Computed values

Rb7Er6IrS14(3-1-24) surface in R-3, No. 148 by r2SCAN (remark: 4f levels left out) => ionization potential 3.76 eV
ZnRe2N4 in P63/mmc, No. 194, carriers: electrons by HSE06 with spin-orbit coupling where it matters, over all directions => mean electron mass 0.39 electron masses
ZrVSi in P4/nmm, No. 129 by r2SCAN => shear modulus 78 GPa, Young's modulus 201 GPa
NaLuCl4 in Pbcn, No. 60 by HSE06 => calculated band gap 6.42 eV
Zr3Co34Ga33 in P4/m by r2SCAN => net moment 0.00 μB per atom
V3W11Mo2SnAs in I4mm, No. 107 by r2SCAN => volume 16.0 Å³ per atom
CaNb2Se4 in Pbcn, (100) surface by r2SCAN => surface energy 0.69 J/m²
Sc2HfTiIr4 in Immm, No. 71 by r2SCAN => energy of formation -1.02 eV per atom
BaZr4N6 in Cmcm by r2SCAN => net moment 0.00 μB per atom
Ag2ZnSnS4(010) surface in Pc, No. 7 by r2SCAN+rVV10 => ionization potential 6.05 eV
Ag4PbMg13In2Te20 in P1, No. 1 by r2SCAN+rVV10 => shear modulus 12 GPa, Young's modulus 33 GPa
SrPdSe in F-43m, No. 216 by r2SCAN => energy of formation -1.14 eV per atom
ordered Zr0.5Ti1.5C in P-3m1, No. 164 by r2SCAN => energy of formation -0.67 eV per atom
Y8Bi7Te9 in P-4m2, pH: 7 by a Pourbaix diagram (r2SCAN+rVV10, with tabulated energies of ions and oxides) => driving force to decompose in water at pH 7 and 0 V 0.90 eV per atom, share of its atoms other than O and H that dissolve or leave as gas at pH 7 and 0 V 33 %, volume of the solids with oxygen that it turns into at pH 7 and 0 V, over its own 0.0
SnO2 in Pbcn, No. 60 by r2SCAN => shear modulus 96 GPa, Young's modulus 248 GPa [experimental value: SnO2 (P42/mnm): shear modulus 98 GPa (polycrystal, ultrasonic), Young's modulus 233 GPa]
CsAlAs4 in Pnma by HSE06 => energy of formation -0.40 eV per atom
TiGa3(111) surface in Pm-3m, No. 221 by RPBE => adsorption energy of O by RPBE -0.06 eV, adsorption energy of H2O by RPBE -0.26 eV, adsorption energy of O less that of H2O by RPBE 0.20 eV
Zn2Ni3O8 in R-3m, No. 166 by r2SCAN+U => bulk modulus 156 GPa
Ni9Rh2O13 in C2/m, No. 12 by r2SCAN => energy of formation -1.00 eV per atom
NiTe3(01-11) surface in P-3m1, No. 164, NM calculation by r2SCAN+rVV10 => surface energy 0.40 J/m²
KNa3Pd10P20 in P-1, No. 2 by r2SCAN, with faces that a learned potential relaxed and DFT didn't => formation energy of a 5 nm particle, from slabs that a learned potential relaxed and DFT didn't -0.300 eV per atom
AgBiCr4O14 in I4, No. 79 by r2SCAN => net moment 0.00 μB per atom
Sr6C32F7 in R3, No. 146 by r2SCAN => bulk modulus 86 GPa
alpha-SnO(001) surface in P4/nmm, No. 129 by r2SCAN+rVV10 => ionization potential 4.43 eV [experimental value: SnO (P4/nmm): ionisation energy 4.65 eV (film, p-type, measured in air, photoelectron spectroscopy in air)]